intermetallic AgTaNbMo3 (space group Cmm2); PET-MAD-S 1.6 (machine-learned potential); atomic volume 16.7 Å3/atom
ScBr2Cl (space group C2/m); r²SCAN+D3(BJ); atomic volume 29.3 Å3/atom
boron monoselenide (space group P-3m1); rev-vdW-DF2; atomic volume 16.5 Å3/atom
MgFe2O3 (magnesium iron oxide) (space group Immm); r²SCAN+rVV10; atomic volume 9.5 Å3/atom
rock-salt hafnium nitride (space group Fm-3m), uniaxial [111] strain of +1.6%; r²SCAN+SOC; atomic volume 11.6 Å3/atom [measured: unstrained HfN (Fm-3m): volume = 11.53 Å³/atom (diffraction)]
K2NaInI4 (potassium sodium indium iodide) (space group P2/m), uniaxial [010] strain of -0.75%; r2SCAN; atomic volume 41.6 Å3/atom
CaMgSe2 (calcium magnesium selenide) (space group R-3m); LDA; atomic volume 21.9 Å3/atom
CdHg3ZnTe5 (space group Imm2), at 2 GPa; PBEsol; atomic volume 31.7 Å3/atom